In experiments on unstrained C (diamond, Fd-3m), the highest zone-centre phonon is 1332 cm⁻¹ (single crystal, T2g, Raman). With BEEF-vdW, we obtain for rhombohedral graphite (C) [R-3m] (+1.12% shear strain between [1-100] and [11-20]) (remark: without LO-TO splitting) a top optical phonon of 1570 cm⁻¹.
Calculations on Sc6SiGeC2 [Fm-3m] (-0.8% biaxial strain in the (001) plane) with PBEsol yield a volume of 17 Å³ per atom.
Calculations on In3BP4 [P-4m2] with PET-OMAD-S (machine-learned potential) (remark: without LO-TO splitting) yield a top optical phonon of 572 cm⁻¹.
With PET-MAD-S 1.6+D3(BJ) (machine-learned potential), we obtain for Li2GeSe3 [Imm2] (biaxially strained by +2% in the (001) plane) (remark: without LO-TO splitting) a top optical phonon of 376 cm⁻¹.
Calculations on HfNbAs [P4/nmm] with PET-OMAD-S (machine-learned potential) (remark: without LO-TO splitting) yield a top optical phonon of 268 cm⁻¹.
In experiments on unstrained LiAlSe2 (Pna21), the band gap is 3.6 eV (powder, optical band gap). Calculations on LiAlSe2 [I-42d] (constrained to the LiAlS2 lattice) with AM05 yield a computed smallest direct gap of 2.535 eV.
With PBEsol, we obtain for Y3LuGa4 [Cm] a bulk modulus of 75 GPa.
With HISS, we obtain for Ba2Au4ZnGaIn2 [C222] a computed band gap of 0.0 eV.
Calculations on SrZnPtO4 [P2/m] with HSE06 yield an energy of formation of -1.5 eV per atom.
With PBEsol, we obtain for Ba2ZrS2Te2 [I4/mmm] a lowest optical phonon at the zone centre (negative if imaginary) of 49.56 cm⁻¹.
With RPA@r2SCAN, we obtain for Sn2InN [R-3m] an energy of formation of 0.3 eV per atom.
With r2SCAN, we obtain for WNbCN [Pmma] a density of states within about 0.2 eV of the Fermi level of 0.200 states/eV per atom.
Calculations on VIrPd [P63/mmc] with r2SCAN yield a volume of 14 Å³ per atom.
Calculations on MgHgSe2 [P-4m2] with r2SCAN yield a computed band gap of 1.0 eV.
Calculations on WSe3 [P21/c] with HSE12s yield a computed band gap of 0.0 eV.
Calculations on Sr3AsIBr2 [P4/mmm] with LAK yield an energy of formation of -2.0 eV per atom.
With rVV10, we obtain for SnGe3Se3Te [Pm] (biaxially strained by -0.8% in the (001) plane) an energy relative to the unstrained cell of 0.761 meV/atom and a mean in-plane stress, positive in tension of -0.562 GPa.
With TASK, we obtain for SiN [Pnnm] a computed band gap of 2.5 eV.
With HSE12s, we obtain for epsilon-CoSi (uniaxial [110] strain of +1.2%) an energy relative to the unstrained cell of 1.224 meV/atom and a uniaxial stress, positive in tension of 3.697 GPa.
Calculations on Ca4Zn [I4/m] with PET-OMAD-S (machine-learned potential) yield an energy of formation of -0.1 eV per atom.
Calculations on Sr2OTe [P4/nmm] with PBEsol yield an elastic constant C33 of 90.85 GPa, an elastic constant C44 of 16.04 GPa and a Poisson's ratio (Hill average) of 0.329.
Calculations on CaPdIn5 [P4/mmm] with optPBE-vdW yield an energy of formation of -0.4 eV per atom.
With r2SCAN, we obtain for RbLi2BiBrCl5 [P1] a density of 3.048 g/cm³, a mean distance to the nearest neighbour of 2.648 Å, a lattice constant a of 6.669 Å, a lattice constant b of 6.690 Å, a lattice constant c of 8.678 Å and a mean distance from Cl to its 3 nearest neighbours of 2.638 Å.
With r2SCAN, we obtain for L12 Au3Cu (remark: without LO-TO splitting) a top optical phonon of 156 cm⁻¹.